Computed values

[DFT-PBE] Na2LiSbO4 (P-6m2, no. 187): crystal density = 3.656 g/cm³, nearest-neighbor distance averaged over all atoms = 2.090 angstrom, lattice parameter a = 3.650 angstrom, c-axis lattice parameter = 9.396 angstrom, average nearest-neighbor distance at the 3-coordinate Li site = 2.107 angstrom
[PBE0] ordered NaMnAs0.5Sb0.5 (P4mm, no. 99), +2.4% uniaxial strain along [110]: largest local magnetic moment (spin contribution) = 4.179 μB
[TPSS] Ta4NbWCN5 (Pm, no. 6): DOS near EF (about ±0.4 eV) = 0.144 states/eV per atom
[PBE+D4] cubic LaAlO3 (Pm-3m), +2% biaxial strain in the (111) plane: atomic volume = 11 Å³ per atom [expt.: unstrained LaAlO3 (Pm-3m): volume = 11.11 Å³/atom (diffraction)]
[PBE+D2] ordered In0.5Ga0.5AlS3 (P-3m1, no. 164): directionally averaged hole effective mass (harmonic mean) = 0.329 m₀
[DFT-PBEsol] elpasolite cesium silver indium chloride, +1% uniaxial strain along [111] (remark: doubtful): directionally averaged hole effective mass (harmonic mean) = 0.620 m₀
[rigid-ion Morse (force field)] Sr3Ti2SnO9 (P4/mmm, no. 123), +2.4% uniaxial strain along [100]: strain energy = 4.164 meV per atom, σ_uniaxial (tensile > 0) = 4.309 GPa
[DFT-PBEsol] nickel bismuthide (NiBi) (P6_3/mmc, no. 194), on the lattice of NiSb: calculated E_gap = 0.0 eV [expt.: unstrained NiBi (B8_1, P63/mmc): band gap = 0 eV (a metal, no gap)]
[PBE0@PBE] ordered Ge0.25Si0.75 (P3m1, no. 156), +0.8% uniaxial strain along [0001]: calculated E_gap = 1.6 eV
[DFT-r2SCAN] vanadium diselenide (VSe2) (P-3m1, no. 164), on the lattice of HfSe2: net spin moment = 0.4 μB per atom
[revPBE+D3(BJ)] ordered AlAs0.5Sb0.5 (R3m, no. 160), +2.4% biaxial strain in the (10-10) plane: atomic volume = 26 Å³ per atom
[PET-OMat-S (machine-learned potential)] B2 AuZn (Pm-3m), at 12 GPa: atomic volume = 15 Å³ per atom [expt.: AuZn (Pm-3m) at ambient pressure: volume = 16.23 Å³/atom (diffraction)]
[HSE06@PBE] ordered In1.5Al0.5O3 (R3, no. 146): calculated E_gap = 3.1 eV
[DFT-PBEsol] Na6AsPS4Se4 (P1, no. 1), -1% biaxial strain in the (001) plane: directionally averaged hole effective mass (harmonic mean) = 0.811 m₀, strain energy = 0.866 meV per atom, mean in-plane stress σ∥ (positive = tensile) = -0.458 GPa
[DFT-PBEsol] RbTlBr4 (P2_1/c, no. 14): average nearest-neighbor distance at the 4-coordinate Tl site = 2.726 angstrom
[DFT-PBE] MnCoNi (P3m1, no. 156): atomic volume = 11 Å³ per atom
[DFT-PBEsol] Ga3P2As (Cc, no. 9): ΔE vs. Imm2 order = -0.513 meV per atom
[DFT-PBE] Y12Co5Bi (Immm, no. 71): net spin moment = 0.0 μB per atom
[DFT-PBEsol] Hf3SeS5, nanosheet: calculated E_gap = 1.0 eV
[MEAM (force field)] Fe3Co4 (R-3m, no. 166): compression modulus = 226 GPa
[DFT-HSE06] CdPbO2, sheet (remark: doubtful): electron affinity = 2.1 eV
[DFT-PBE] Li2VCo3O8 (R3m, no. 160): formation energy from the elements = -1.6 eV/atom
[DFT-PBEsol] Sc2GaIn3N6 (Cm, no. 8), -2% biaxial strain in the (100) plane (remark: doubtful): directionally averaged hole effective mass (harmonic mean) = 0.476 m₀
[DFT-PBEsol] cubic rubidium lead iodide: lattice parameter a = 6.252 angstrom, crystal density = 4.575 g/cm³, nearest-neighbor distance averaged over all atoms = 3.385 angstrom
[WC] WRe2O9 (P4/mmm) (remark: doubtful: it includes the strain energy of another functional's geometry): formation energy from the elements = -1.9 eV/atom
[PET-OMat-S+D3(BJ) (machine-learned potential)] MgInSe2I (P2/m, no. 10): formation energy from the elements = -0.7 eV/atom
[DFT-PBEsol] ordered YIn0.5Ga0.5O3 (P-6m2, no. 187), at 2 GPa: atomic volume = 13 Å³ per atom
[DFT-PBE] M'-yttrium tantalate (P2/c, no. 13) (remark: without LO-TO splitting): highest-frequency Γ mode without LO–TO splitting = 786 cm⁻¹ [expt.: highest zone-centre phonon = 818 cm⁻¹ (M' (modified monoclinic), powder, Raman-active modes only, Raman spectroscopy)]
[MACE-MPA-0 (machine-learned potential)] WNbIrPt (Pmm2): formation energy from the elements = -0.4 eV/atom
[DFT-PBEsol] gallium(II) sulfide (GaS), nanosheet, +6% uniaxial strain in its plane, at right angles to a shortest lattice vector: ionization energy = 6.1 eV
[DFT-PBEsol] Li4ScNbN4 (P2/m), on the lattice of Li4YNbN4: calculated E_gap = 1.0 eV
[EAM (force field)] Ni2AgCu3 (Pm, no. 6) (remark: without LO-TO splitting): highest-frequency Γ mode without LO–TO splitting = 266 cm⁻¹